r2SCAN meta-GGA predicts that TaTi3C4 in C2/m has a bulk modulus of 281 GPa.

r2SCAN meta-GGA gives Cr2ZnO4 in Fd-3m a bulk modulus of 200 GPa. In experiments on Cr2ZnO4 (Fd-3m), the bulk modulus is 183.1 GPa (spinel).

r2SCAN meta-GGA predicts that Zr6Ge2Si9P in P-1 has a bulk modulus of 126 GPa.

r2SCAN meta-GGA predicts that Pd2Sr2Sb in Immm has a bulk modulus of 63 GPa.

r2SCAN meta-GGA predicts that Ti4C3Se in R-3m has a bulk modulus of 204 GPa.

r2SCAN+rVV10 predicts that SnBa4As4 in P4_2/nmc has a bulk modulus of 40 GPa.

DFT (PBEsol) predicts that Ti9Si5Te2 in P2_1/c has a bulk modulus of 134 GPa.

r2SCAN meta-GGA predicts that InRuLaH2 in P6_3/mmc has a bulk modulus of 87 GPa.

r2SCAN+rVV10 predicts that Ag2Pt in Immm has a bulk modulus of 159 GPa.

r2SCAN+rVV10 predicts that cubic NbSrO3 has a bulk modulus of 194 GPa.

r2SCAN+rVV10 predicts that La3PbC in Pm-3m has a bulk modulus of 66 GPa.

r2SCAN meta-GGA gives Ga3InAs4 in P-43m a bulk modulus of 68 GPa.

r2SCAN+rVV10 gives BeZnCd2S4 in I-4 a bulk modulus of 75 GPa.

r2SCAN+rVV10 predicts that orthorhombic Bi2S3 has a bulk modulus of 36 GPa. Experiment gives it a bulk modulus of 36.6 GPa (pressure-volume equation of state).

r2SCAN+rVV10 gives Li4CdZnIn4Se4S6 in Pmc21 a bulk modulus of 43 GPa.

r2SCAN meta-GGA predicts that IrInP6 in Pn-3 has a bulk modulus of 121 GPa.

r2SCAN meta-GGA predicts that Ga2Pt4Cr in P-1 has a bulk modulus of 167 GPa.

r2SCAN meta-GGA predicts that VCu in P4/nmm has a bulk modulus of 171 GPa.

r2SCAN+rVV10 predicts that Zr2La2O7 in Fd-3m has a bulk modulus of 173 GPa. As measured, it has a bulk modulus of 168 GPa (powder, synchrotron XRD in a diamond anvil cell).

r2SCAN meta-GGA predicts that Ir2Si in R-3m has a bulk modulus of 235 GPa.

r2SCAN meta-GGA predicts that Ga2C3N6 in R-3c has a bulk modulus of 103 GPa.

r2SCAN meta-GGA predicts that Y12Si24N43 in Cmm2 has a bulk modulus of 139 GPa.

r2SCAN+rVV10 gives HgMg2S3 in Cmc2_1 a bulk modulus of 61 GPa.

DFT (PBEsol) predicts that Hf5BN3 in P3m1 has a bulk modulus of 218 GPa.